Simulation summary

PdHf₂H₂ in No. 139 / DFT-r2SCAN / unit-cell edge length a: 3.208 Å / c: 12.12 Å
Ca3Mg2Ga4 in C2/m / DFT-PBEsol / unit-cell edge length a: 11.36 Å / lattice constant b: 4.497 Å / c: 8.801 Å
Ti3VSi8 in C2, Bi substituting for Si (site 5 of 6), 1 in 24 / DFT-r2SCAN / unit-cell edge length a: 3.520 Å / lattice constant b: 13.60 Å / c: 7.168 Å / average bond length at the dopant site (8 nearest neighbors): 2.757 Å / volume change per atom: 3.562 %
Zn₄NbTi in No. 216, Ga_Zn center, substituted fraction x = 1/16 / DFT-r2SCAN / unit-cell edge length a: 7.067 Å / average bond length at the dopant site (6 nearest neighbors): 2.531 Å / volume change per atom: 0.166 %
InNaP in No. 2 / DFT-HSE06 / unit-cell edge length a: 4.113 Å / lattice constant b: 5.543 Å / c: 7.296 Å / ρ_calc: 3.701 g/cm3 / mean nearest-neighbour distance: 2.700 Å / average distance from P to its 7 nearest neighbors: 2.861 Å
Sr2ZnO3 in Immm, S substituting for O (next to 1 Zn), 1 in 15 / DFT-HSE06 / unit-cell edge length a: 3.523 Å / lattice constant b: 4.062 Å / c: 13.10 Å / avg. dopant–NN distance: 2.239 Å / volume change per atom: 4.553 %
Cd₆SSe₅ in No. 157 / DFT-HSE06 / unit-cell edge length a: 7.478 Å / c: 7.035 Å / ρ_calc: 5.368 g/cm3 / mean nearest-neighbour distance: 2.614 Å / smallest interatomic separation: 2.557 Å
GaCoIrSc in No. 216, Zr_Sc center, substituted fraction x = 1/8 / DFT-r2SCAN / unit-cell edge length a: 6.133 Å / average bond length at the dopant site (8 nearest neighbors): 2.662 Å / volume change per atom: 2.123 %
Al₂YLa in No. 225, Ni_Al center, substituted fraction x = 1/16 / DFT-r2SCAN / unit-cell edge length a: 7.393 Å / average bond length at the dopant site (8 nearest neighbors): 3.111 Å / volume change per atom: -0.761 %
BiCa₄Te₂I in No. 139 / DFT-PBEsol / unit-cell edge length a: 6.332 Å / c: 12.82 Å
CrW₄V₅ in No. 123 / DFT-r2SCAN / unit-cell edge length a: 3.039 Å / c: 15.17 Å / ρ_calc: 12.36 g/cm3 / mean nearest-neighbour distance: 2.621 Å / smallest interatomic separation: 2.569 Å
L10 PtNi / DFT-PBEsol / unit-cell edge length a: 2.682 Å / c: 3.567 Å
CuRb₂Cs₃Sb₂ in No. 166 / DFT-HSE06 / unit-cell edge length a: 6.377 Å / c: 29.28 Å / ρ_calc: 4.236 g/cm3 / mean nearest-neighbour distance: 3.328 Å / smallest interatomic separation: 2.524 Å
Cu7Al6 in R-3m / DFT-r2SCAN / unit-cell edge length a: 4.854 Å / c: 25.23 Å
Fe5PtPd4 in P4/mmm / DFT-r2SCAN / unit-cell edge length a: 2.714 Å / c: 18.66 Å / ρ_calc: 10.87 g/cm3 / mean nearest-neighbour distance: 2.675 Å / smallest interatomic separation: 2.673 Å
WV₈ in No. 139, Mn_V center (14-fold site), substituted fraction x = 1/24 / DFT-r2SCAN / unit-cell edge length a: 8.986 Å / c: 2.992 Å / average bond length at the dopant site (14 nearest neighbors): 2.733 Å / volume change per atom: -0.907 %
PtS₂ (platinum(IV) sulfide), 2D slab / DFT-HSE06 / unit-cell edge length a: 3.520 Å / thickness between the outermost atoms: 2.450 Å
Zr2InAl in I-4m2, Ti substituting for Zr (site 1 of 2), 1 in 18 / DFT-r2SCAN / unit-cell edge length a: 4.155 Å / c: 9.688 Å / average bond length at the dopant site (12 nearest neighbors): 3.074 Å / volume change per atom: -0.878 %
PbSe₂ (lead diselenide) in No. 140 / DFT-r2SCAN / unit-cell edge length a: 6.479 Å / c: 7.798 Å; vs measured: a = 6.427, c = 7.703 Å (powder X-ray diffraction)
ordered TaPtSe₂.₅Te₁.₅ in No. 156, P_Se center (site 5 of 5), substituted fraction x = 1/20 / r2SCAN+D3(BJ) / unit-cell edge length a: 3.685 Å / c: 24.25 Å / average bond length at the dopant site (3 nearest neighbors): 2.384 Å / volume change per atom: -1.006 %
n = 2 Ruddlesden–Popper Ti₂Sr₃O₇, Pb_Sr center (12-fold site), substituted fraction x = 1/12 / DFT-r2SCAN / unit-cell edge length a: 3.906 Å / c: 20.36 Å / average bond length at the dopant site (12 nearest neighbors): 2.785 Å / volume change per atom: 0.269 %
Al₆CuIr in No. 123 / DFT-r2SCAN / unit-cell edge length a: 3.849 Å / c: 7.825 Å
AlGa₅AsSb₅ in No. 6 / DFT-r2SCAN / unit-cell edge length a: 7.426 Å / lattice constant b: 4.290 Å / c: 10.51 Å
stannite CZGS, Nb_Zn center, substituted fraction x = 1/5 / DFT-r2SCAN / unit-cell edge length a: 5.335 Å / c: 10.59 Å / average bond length at the dopant site (4 nearest neighbors): 2.344 Å / volume change per atom: 1.784 %
ordered Mg₀.₂₅Zn₀.₇₅Se₀.₇₅Te₀.₂₅ in No. 156 / DFT-HSE06 / unit-cell edge length a: 4.155 Å / c: 13.60 Å / ρ_calc: 4.775 g/cm3 / mean nearest-neighbour distance: 2.510 Å / smallest interatomic separation: 2.469 Å
TaNi6Cu5 in P2/m / DFT-r2SCAN / unit-cell edge length a: 4.274 Å / lattice constant b: 5.213 Å / c: 6.156 Å / ρ_calc: 10.33 g/cm3 / mean nearest-neighbour distance: 2.471 Å / conventional unit cell angle β: 94.41 deg
BiSc₃Te₂ in No. 71 / DFT-r2SCAN / unit-cell edge length a: 4.194 Å / lattice constant b: 5.924 Å / c: 12.58 Å / ρ_calc: 6.366 g/cm3 / mean nearest-neighbour distance: 2.962 Å / smallest interatomic separation: 2.962 Å
In₃Se₄ in No. 166 / r2SCAN+rVV10 / unit-cell edge length a: 3.992 Å / c: 38.34 Å; vs measured: a = 3.964, c = 39.59 Å (layered rhombohedral)
Heusler GaNi₂V, Mo_V center, substituted fraction x = 1/8 / DFT-r2SCAN / unit-cell edge length a: 5.756 Å / average bond length at the dopant site (8 nearest neighbors): 2.545 Å / volume change per atom: 0.787 %
Al₃Ta₅ in No. 65, W_Ta center (site 1 of 3), substituted fraction x = 1/20 / DFT-r2SCAN / unit-cell edge length a: 8.553 Å / lattice constant b: 8.700 Å / c: 3.637 Å / average bond length at the dopant site (12 nearest neighbors): 2.891 Å / volume change per atom: -0.575 %
Pb2As3O6Br in P21/m, S substituting for Br, 1 in 4 / DFT-HSE06 / unit-cell edge length a: 8.437 Å / lattice constant b: 5.383 Å / c: 10.91 Å / average bond length at the dopant site (21 nearest neighbors): 3.800 Å / volume change per atom: -0.212 %
AgZn2AlS4 in I-42m, Ga substituting for Al, 1 in 4 / DFT-r2SCAN / unit-cell edge length a: 5.543 Å / c: 10.63 Å / average bond length at the dopant site (4 nearest neighbors): 2.281 Å / volume change per atom: 0.180 %